Calculated properties

Formula & Space group & System & Method & Remark & Result & experiment \\
\hline
MgAuCu2 & I4/mmm & - & MACE-MPA-0 (machine-learned potential) & - & lowest optical-branch frequency at the BZ center (negative for an imaginary mode) 109.9 cm⁻¹ & - \\
CoNiCuSn2 & P3m1 & +1% biaxial strain in the (11-20) plane & r2SCAN meta-GGA & - & calculated energy band gap 0.00 eV & - \\
Ba$_{2}$CaSiO$_{5}$ & P-42m, #111 & - & DFT (PBEsol) & doubtful: the cell and its end members may not have kept one structure & alloy formation enthalpy from the P-43m parent compounds Ba$_{3}$SiO$_{5}$ and Ca$_{3}$SiO$_{5}$ 53.92 meV per atom & - \\
Sr$_{2}$Pd$_{2}$Ag & Immm, #71 & - & TM & - & average DOS within approximately ±0.2 eV of the Fermi level 0.345 states/eV per atom & - \\
Ti$_{2}$S$_{3}$ (titanium(III) sulfide) & Immm, #71 & - & MS-PBEl & doubtful: the cells may be in different spin or electronic states, so their differences needn't come from the stated change & average DOS within approximately ±0.4 eV of the Fermi level 0.521 states/eV per atom & - \\
La3Y2LuSb3As3 & Cm & - & mBEEF & - & average DOS within approximately ±0.4 eV of the Fermi level 0.114 states/eV per atom & - \\
NaBi$_{2}$TaO$_{6}$ & R3, #146 & - & DFT (PBEsol) & - & calculated energy band gap 3.14 eV & - \\
Mo$_{2}$PtCu & Pmm2, #25 & - & PBEsol+DMFT & - & largest screened d-shell local moment in the paramagnetic phase 0.091 μB; maximum instantaneous local moment of a d shell 1.760 μB; effective mass enhancement 1.098 & - \\
InGaSb$_{2}$O$_{8}$ & P-1, #2 & - & r2SCAN meta-GGA & - & hole effective mass (harmonic mean over directions) 1.491 m_e; highest phonon frequency at q = 0 for the cell used in the calculation 787.9 cm⁻¹; alloy formation enthalpy from the P21/c parent compounds GaSbO$_{4}$ and InSbO$_{4}$ 15.23 meV per atom & - \\
CaAgSCl & R-3m, #166 & in the CaAgSeCl lattice & PET-OMat-S+D3(BJ) (machine-learned potential) & - & lowest optical-branch frequency at the BZ center (negative for an imaginary mode) 42.93 cm⁻¹ & - \\
SrGa4O7 & C2/c & +1.6% uniaxial strain along [001] & r2SCAN meta-GGA & - & lowest optical-branch frequency at the BZ center (negative for an imaginary mode) 76.21 cm⁻¹ & - \\
CsKScBiSe4 & P2/m & - & DD-RSH-CAM & - & calculated direct band gap 2.817 eV & - \\
Au$_{3}$In & P4/mmm, #123 & - & PET-OMAD-S (machine-learned potential) & - & E$_{form}$ -0.10 eV atom⁻¹ & - \\
AuNi2In & I-4m2 & - & r2SCAN meta-GGA & - & calculated energy band gap 0.00 eV & - \\
SrMgSb & I4/mmm, #139 & P = 2 GPa & r2SCAN meta-GGA & - & lowest optical-branch frequency at the BZ center (negative for an imaginary mode) 67.66 cm⁻¹ & - \\
MgHgZn$_{2}$Te$_{4}$ & I-42m, #121 & - & DFT (PBEsol) & - & calculated direct band gap 0.919 eV & - \\
LuCoZn & Imma, #74 & in the ScCoZn lattice & MGGAC & - & average DOS within approximately ±0.2 eV of the Fermi level 0.519 states/eV per atom & - \\
KAgAsCl$_{6}$ & C2, #5 & - & r2SCAN+SOC & - & E$_{form}$ -0.99 eV atom⁻¹ & - \\
Cu (copper) & Fm-3m, #225 & - & PET-OMAD-S (machine-learned potential) & - & average volume per atom 11.3 A^3/atom & volume 11.83 Å³/atom (diffraction) \\
Ba$_{2}$YAsO$_{6}$ & Fm-3m, #225 & - & SOGGA & - & lowest optical-branch frequency at the BZ center (negative for an imaginary mode) 117.3 cm⁻¹ & - \\
Sc$_{2}$Co$_{3}$Ga & R-3m, #166 & uniaxial ε_[1-100] = +1%, ε$_{⊥}$ = 0 & HSE06 hybrid DFT & - & average DOS within approximately ±0.2 eV of the Fermi level 0.457 states/eV per atom; strain energy 0.969 meV per atom; uniaxial stress (+ tensile, − compressive) 2.224 GPa & - \\
PbGeAs$_{2}$ & I-42d, #122 & - & DFT (PBEsol) & - & E$_{form}$ 0.12 eV atom⁻¹ & - \\
YGe & P21/m & - & SevenNet-0 (machine-learned potential) & - & average volume per atom 23.1 A^3/atom & - \\
BaSrPtBr & P2$_{1}$/m, #11 & in the BaSrPtI lattice & r2SCAN meta-GGA & - & mean nearest-neighbour distance 3.211 Å; average distance from the Br site to its 6 nearest neighbors 3.583 Å & - \\
CaAu$_{4}$Sb$_{2}$ & R-3m, #166 & - & PET-OMAD-S (machine-learned potential) & - & K$_{0}$ 65 GPa & - \\
NiPdZn$_{10}$ & C2/m, #12 & - & vdW-DF-cx & - & average DOS within approximately ±0.4 eV of the Fermi level 0.268 states/eV per atom & - \\
L12 TiPd3 & Pm-3m & - & HSE06 hybrid DFT & - & Fermi-surface average of v$_{F}$ 3.142 10⁵ m/s & - \\
BeCd$_{2}$ZnTe$_{4}$ & R3m, #160 & +3% biaxial strain parallel to (0001) & r2SCAN meta-GGA & - & lowest optical-branch frequency at the BZ center (negative for an imaginary mode) 27.35 cm⁻¹ & - \\
BeZnGe2P2As2 & P1 & - & PET-OMat-S (machine-learned potential) & - & E$_{form}$ -0.20 eV atom⁻¹ & - \\
TiV2 & Fd-3m & - & PET-OMat-S (machine-learned potential) & without LO-TO splitting & ω$_{max}$(Γ) 304 cm⁻¹ & - \\
BaAu$_{2}$PbTe$_{4}$ & I222, #23 & - & DFT (PBEsol) & doubtful: it relaxed to a cell whose proportions differ from the given one's by over 8% & average volume per atom 32.3 A^3/atom & - \\
LaHfCu$_{2}$ & P4/mmm, #123 & - & DFT (PBEsol) & - & lowest optical-branch frequency at the BZ center (negative for an imaginary mode) 64.58 cm⁻¹ & - \\